Simulation summary

zirconium trialuminide (C2/m), B_i⁰ defect, 32-atom cell, Al-rich
functional: DFT (PBE)
defect formation energy: 1.52 eV

Heusler SnNi2Li
functional: DFT (r2SCAN)
volume per atom: 13.1 Å³ per atom
experimental value: volume 13.25 Å³/atom (diffraction)

Au4N3F3 (100) surface (C2), 9.0 Å film
functional: DFT (PBE)
conduction band minimum below the vacuum level: 5.73 eV

AuPtBa2As2 (11-20) surface (P-6m2), 8.8 Å film
functional: vdW-DF-cx
remark: doubtful: it includes the strain energy of another functional's geometry
surface energy σ: 0.98 J/m^2

Al2NiCo (110) surface (Pmm2), 8.7 Å film
functional: DFT (PBE)
work function Φ: 4.54 eV

awaruite (FeNi3), Vac_Fe⁰ defect, 32-atom cell
functional: DFT (LDA)
average outward displacement of the defect's nearest neighbors: -0.020 Å
maximum host-atom displacement: 0.020 Å

Cr4AlCuS8 (I-4m2), Sn_Cr defect, 1 in 8
functional: DFT (PBE)
lattice parameter a: 7.106 Å
unit-cell edge length c: 10.04 Å
mean dopant-site bond length (CN = 6): 2.611 Å
ΔV/V (per-atom volumes): 2.430 %

CaSrSbI (110) surface (P4/mmm), 13.2 Å film
functional: DFT (PBEsol)
avg. NN distance r_NN: 3.165 Å
slab thickness between the outermost nuclei: 10.21 Å
minimum interatomic distance: 3.164 Å

NbTiSr2O6 (I4/m)
functional: DFT (PBEsol)
electronic DOS in a window of about ±0.4 eV centered on the Fermi energy: 0.208 states/eV per atom

cubic Laves phase Mo2Hf, Zr_Hf defect, 1 in 8
functional: DFT (PBEsol)
lattice parameter a: 7.500 Å
mean dopant-site bond length (CN = 16): 3.148 Å
ΔV/V (per-atom volumes): 0.188 %

Pd2SrAs2 (P4/nmm), Vac_Pd⁰ defect (5-fold site), 30-atom cell, from the pure elements
functional: MACE-MPA-0 (machine-learned potential)
defect formation energy: 1.28 eV

WMoO6 (Pm)
functional: rVV10
lattice parameter a: 3.876 Å
unit-cell edge length b: 3.746 Å
unit-cell edge length c: 7.289 Å
mass per unit volume: 6.063 g/cm³
avg. NN distance r_NN: 1.791 Å
lattice parameter β (conventional cell): 103.4 °

palladium (001) surface, 9.7 Å film
functional: rVV10
remark: doubtful: it includes the strain energy of another functional's geometry
surface energy σ: 1.73 J/m^2
experimental value: Pd (fcc, Fm-3m): mean surface energy 2.1 J/m²

PtCoSi4 (R-3m)
functional: SevenNet-l3i5 (machine-learned potential)
B_0: 153 GPa

Al5P3As2 (11-20) surface (R3m), 7.9 Å film
functional: DFT (LDA)
remark: doubtful: it includes the strain energy of another functional's geometry
surface energy σ: 1.01 J/m^2

ReMoS4 (C2/m), sheet, 1 layer
functional: DFT (LDA)
work function Φ: 4.75 eV

LaYAl2O6 (R32), Si substituting for Al, 1 in 8
functional: DFT (PBEsol)
lattice parameter a: 5.282 Å
unit-cell edge length c: 12.88 Å
mean dopant-site bond length (CN = 6): 1.798 Å
ΔV/V (per-atom volumes): -0.836 %

WTeS (C2/m), sheet, 1 layer
functional: PBE+D3(BJ)
E_vac − E_VBM: 4.77 eV

Zn3SSe2 (Cmc21)
functional: PET-OMAD-S+D3(BJ) (machine-learned potential)
volume per atom: 20.6 Å³ per atom

Ga2CaSi2 (I4/mmm)
functional: PBEsol+D3
electronic DOS in a window of about ±0.4 eV centered on the Fermi energy: 0.339 states/eV per atom

Cd4S2SeTe (R3m), neutral Se-on-S antisite (site 2 of 2), 32-atom cell, from the pure elements
functional: DFT (PBEsol)
defect formation energy: 0.10 eV

NbMo (Cmmm), (010) surface, 13.6 Å film
functional: DFT (PBEsol)
work function Φ: 4.60 eV

Sc3In3Ga2BAl3N12 (P3)
functional: DFT (PBEsol)
volume per atom: 12.2 Å³ per atom

HfMoAs4 (Cm), (010) surface, 6.7 Å film
functional: PET-OMAD-S (machine-learned potential)
surface energy σ: 1.52 J/m^2